First-principles data

HfTiMnAu (space group P4mm), cell parameters taken from HfTiMnNi by DFT-HSE06 (remark: without LO-TO splitting) -> top zone-centre optical mode 369 cm^-1
CsScMnCl6 (space group P312) by DFT-HSE06 -> magnetization M 0.56 μB/atom
PbHg₄S₅ (space group Imm2) by DFT-r2SCAN -> calculated minimum direct band gap 1.125 eV
ScAg5Si (space group P4/mmm), on the lattice of ScPt5Si by PBEsol+SOC -> density of states within about 0.2 eV of the Fermi energy 0.561 states/eV per atom
MgZnPbSnTe₄ (space group P2/m) by DFT-PBEsol -> V/N 28.2 Å3/atom
MgSn₂S₂Se (space group I4/mmm) by PBE0 -> median of the energy distribution of optical transitions 4.367 eV
Hg₃ZnSe₂Te₂ (space group Amm2), cell parameters taken from Cd₃ZnSe₂Te₂ by DFT-PBEsol -> lowest optical phonon frequency at Γ (imaginary shown as negative) 13.36 cm^-1
BaCa₂MgO (space group P4/mmm) by WC (remark: without LO-TO splitting) -> top zone-centre optical mode 244 cm^-1
CsAgO₂ (space group Pmmm) by r²SCAN0 -> calculated minimum direct band gap 3.564 eV
beta-GaS (space group P63/mmc) by SevenNet-0+D3(BJ) (machine-learned potential) -> V/N 21.2 Å3/atom; vs experiment: volume = 21.57 Å³/atom (diffraction)
W₂GaC (space group P6₃/mmc), P = 1.5 GPa by DFT-PBEsol (remark: without LO-TO splitting) -> top zone-centre optical mode 652 cm^-1
Ir₂CuAl (space group P4/mmm) by AM05 -> lowest optical phonon frequency at Γ (imaginary shown as negative) 73.32 cm^-1